DFT results

With r2SCAN+rVV10, we obtain for LaAsS (space group Pnma, No. 62) a bulk modulus of 79 GPa.

In the lab, Na3P (P63/mmc) shows a volume of 23.32 Å³/atom (165 K, diffraction). Calculations on hexagonal sodium phosphide (space group P6<sub>3</sub>/mmc, No. 194) with r2SCAN+rVV10 yield a volume of 23 Å³/atom.

Calculations on the Ag₂HgS₃SeSn (0 0 1) surface (space group #8) with r2SCAN meta-GGA (remark: may be polar) yield a surface energy of 0.8 J/m2.

Experimentally, SrMoO3 (Pm-3m) has a formation enthalpy of -306 kcal/mol (298 K). With r2SCAN meta-GGA, we obtain for cubic strontium molybdate(IV) (space group Pm-3m, No. 221) a formation energy of -2.6 eV/atom.

Calculations on cation-ordered wurtzite Zn<sub>3</sub>WN<sub>4</sub> with r2SCAN meta-GGA yield an electronic permittivity by r2SCAN of 6.35.

With r2SCAN meta-GGA, we obtain for Cu2GaBSe4 (space group I-4) (remark: no self-trapped carrier was found) a hole self-trapping energy of 0.00 eV.

Calculations on BaGe<sub>2</sub>P<sub>2</sub> (space group P4<sub>2</sub>mc, No. 105) with r2SCAN+rVV10 yield a formation energy of -0.6 eV/atom.

With r2SCAN meta-GGA, we obtain for gadolinium aluminum garnet (GdAG) (remark: the magnetic order is undecided) a magnetic moment of 0.0 μB/atom.

With band alignment in G0W0 (on r2SCAN's bands), we obtain for Ti<sub>3</sub>Sn<sub>2</sub>O<sub>10</sub> (110) (space group P-42<sub>1</sub>m, No. 113) (against: TiO2) a barrier for holes from rutile TiO2 by G0W0 of 0.17 eV.

With r2SCAN meta-GGA, we obtain for BaTiTeO6 (space group P-31c) a mean surface energy of the equilibrium shape of 0.78 J/m², a flatness of the equilibrium shape of 1.14, an elongation of the equilibrium shape of 1, a sphericity of the equilibrium shape of 0.92 and a formation energy of a 5 nm particle of -2.357 eV per atom.

Calculations on Rb<sub>24</sub>PbCd<sub>7</sub>I<sub>40</sub> (space group I-4m2, No. 119) with HSEsol yield a formation energy of -1.3 eV/atom.

With r2SCAN meta-GGA, we obtain for PtPb<sub>4</sub> (space group Ccce, No. 68) a formation energy of -0.2 eV/atom.